## orthorhombic MgCu2O3 [No. 59], under biaxial strain of -1.5% in the (001) plane
PBEsol results
unit-cell parameter a: 3.961 angstrom
lattice constant b: 9.179 angstrom
length of lattice vector c: 3.230 angstrom
density: 5.640 g/cc
average nearest-neighbor distance ⟨dNN⟩: 1.923 angstrom
shortest O–X distance (X in the first shell): 1.893 angstrom
measured: MgCu2O3 (Pmmn): a = 4, b = 9.35, c = 3.19 Å (diffraction, on the paper's own axes)

## trigonal CrNiTe2 [No. 164], uniaxial strain ∥ [11-20]: -1.5%
PBEsol results
unit-cell parameter a: 3.939 angstrom
length of lattice vector c: 5.654 angstrom
density: 8.073 g/cc
average nearest-neighbor distance ⟨dNN⟩: 2.649 angstrom
shortest Cr–X distance (X in the first shell): 2.692 angstrom
maximum first-shell bond length around chromium: 2.827 angstrom

## cubic PbZrO3
PBE results
unit-cell parameter a: 4.187 angstrom
density: 7.835 g/cc
average nearest-neighbor distance ⟨dNN⟩: 2.267 angstrom
shortest interatomic distance involving Pb: 2.961 angstrom
measured: a = 4.16 Å (cubic perovskite, paraelectric, 523 K), density 7.9826 g/cm³ (cubic perovskite, 520 K, X-ray density from lattice constant)

## hexagonal BaAu5 [No. 191], uniaxial strain ∥ [1-100]: +4.5%
r2SCAN results
unit-cell parameter a: 5.999 angstrom
density: 13.80 g/cc
average nearest-neighbor distance ⟨dNN⟩: 2.899 angstrom
shortest Au–X distance (X in the first shell): 2.804 angstrom
maximum first-shell bond length around gold: 2.999 angstrom
mean ε_trans: -1.658 %
measured: unstrained BaAu5 (CaZn5 type, P6/mmm): a = 5.69, c = 4.54 Å